Calculated properties

Task: estimate the HSE03 result for VYO3 [Pnma].
Answer: maximum atom-resolved spin moment 1.535 μ_B
When it is measured, the ordered moment is 1.6 μB (distorted perovskite, below 71 K, for V, neutron scattering).

Task: estimate the DFT (PBE) result for NiFeSb6 [C2/m].
Answer: maximum atom-resolved spin moment 0.000 μ_B

Task: estimate the optB88-vdW result for alpha-FePO4 [P3121] (remark: not the ground state).
Answer: maximum atom-resolved spin moment 3.979 μ_B
Experiment gives FePO4 (Pnma) an ordered moment of 4.15 μB (for Fe, at 2 K, by neutron diffraction, on a powder).

Task: estimate the HSE06 hybrid DFT result for a sheet of CrNbSe4 (+2.4% biaxial strain in its plane) (remark: doubtful: the run may have ended in a false, metastable or unconverged electronic or spin state).
Answer: maximum atom-resolved spin moment 3.043 μ_B